Eu3GaO6 (Cmc21): calculated and measured properties

### Volume
| source | value | notes |
|---|---|---|
| r²SCAN | 14.09 Å³/atom | calculated |
| measured | 14.07 Å³/atom | diffraction |